DFT results

EAM (force field) run on Fe3Co3Ni (space group I4mm, #107), +1.2% biaxial strain in the (110) plane finished: volume = 11.4 Å^3/atom
HISS run on CuAuInAlTe4 (space group I-4), -0.8% biaxial strain in the (110) plane finished: volume = 29.6 Å^3/atom
r2SCAN run on Mg2ZnAl (space group P6_3/mmc, #194) finished: volume = 18.9 Å^3/atom
PET-OMat-S (machine-learned potential) run on Zr2Ru3IrSi2Ge (space group Amm2, #38) finished: volume = 15.5 Å^3/atom
r2SCAN run on HgZnSeTe (space group Cc, #9) finished: volume = 28.7 Å^3/atom
MS1 run on rutile PbO2 finished: volume = 14.5 Å^3/atom; vs lab value: volume = 13.87 Å³/atom (diffraction)
GFN1-xTB (tight binding) run on TaW7 (space group C2/m, #12), -0.8% uniaxial strain along [100] finished: volume = 16.5 Å^3/atom
PBEsol run on Sc3BP4 (space group R3m) finished: volume = 21.1 Å^3/atom
r2SCAN run on Bi12ZrO20 (space group I23, #197) finished: volume = 16.4 Å^3/atom
PET-OMat-S (machine-learned potential) run on CuAu-ordered Ga2PAs (space group P-4m2, #115), -1% biaxial strain in the (001) plane finished: volume = 22.0 Å^3/atom
MACE-MPA-0 (machine-learned potential) run on MgLaPd4In2 (space group R-3m, #166) finished: volume = 20.0 Å^3/atom
rev-vdW-DF2 run on NbSnS3Se (space group Pm, #6) finished: volume = 22.9 Å^3/atom